First-principles data

Compound, Symmetry, System, Method, Remark, Volume [Å³/atom], measured
NaDyS2, R-3m, -, MACE-MPA-0 (machine-learned potential), -, 23.2, -
MgYAu2Cd2, P-3m1, +1% (0001) biaxial strain, r²SCAN+rVV10, -, 21.1, -
Ge5S4Se, R-3m, -, HSE06, -, 20.2, -
CdZn3S3Te, P3m1, under 0.5 GPa, HSE06, -, 23.3, -
h-MgO, P63/mmc, +0.75% biaxial strain in the (11-20) plane, rigid-ion Morse (force field), -, 11.4, "unstrained MgO (Fm-3m): volume = 9.28 Å³/atom (77 K, diffraction)"
YSc2AlN4, R-3m, under 3 GPa, PBEsol, -, 11.1, -
CdHg3ZnS5, R3m, -, SCAN+rVV10, -, 24.1, -
Ca2Ga2O5, Ima2, -, TM, doubtful: the cell isn't fully relaxed, 12.2, -